Simulation summary

CoPt₃Ni₂Si₃ (Imm2), +0.5% uniaxial strain along [001] / r²SCAN / longest distance from Ni to its first shell of neighbours 2.861 Å / mean transverse strain -0.236 %
La2NiAlO6 (R-3) / GGA-PBEsol (remark: without LO-TO splitting) / highest zone-center phonon 711 cm-1
Ni3O4 (Cmmm) / r²SCAN / density of states within about 0.2 eV of the Fermi level 0.787 states/eV per atom
UCu2Si2 (P4/nmm) / r²SCAN / magnetic moment 0.49 μB/atom [experiment: UCu2Si2 (I4/mmm): saturation moment per atom = 0.31 μB (single crystal, 4.2 K, magnetisation)]